According to HSE06, KCu6Cl12 (space group No. 148) has a largest sphere-integrated Cu moment magnitude of 0.56 Bohr magnetons and a largest sphere-integrated Cl moment magnitude of 0.12 Bohr magnetons.
At the HSE06 level, Li5PtO5 (space group C2/m) shows a largest sphere-integrated Pt moment magnitude of 0.39 Bohr magnetons and a largest sphere-integrated O moment magnitude of 0.28 Bohr magnetons.
According to HSE06, LaAg2MnCl8 (space group No. 2) has a largest sphere-integrated Mn moment magnitude of 3.77 Bohr magnetons.
According to HSE06, O2F (space group No. 8) has a largest sphere-integrated O moment magnitude of 0.45 Bohr magnetons and a largest sphere-integrated F moment magnitude of 0.35 Bohr magnetons.
According to HSE06, NiSb2O6 (space group P321) has a largest sphere-integrated Ni moment magnitude of 1.71 Bohr magnetons. As measured, NiSb2O6 (P42/mnm) has an ordered moment of 1.6 μB (for Ni, 1.5 K, neutron powder diffraction).
At the HSE06 level, RuOI2 (space group No. 71) shows a largest sphere-integrated Ru moment magnitude of 0.89 Bohr magnetons.
At the HSE06 level, Ba3CaPt2O9 (space group No. 15) shows a largest sphere-integrated Pt moment magnitude of 0.35 Bohr magnetons and a largest sphere-integrated O moment magnitude of 0.18 Bohr magnetons.
According to HSE06, Pr2CoPtO6 (space group No. 14) (remark: 4f moments left out) has a largest sphere-integrated Co moment magnitude of 2.58 Bohr magnetons.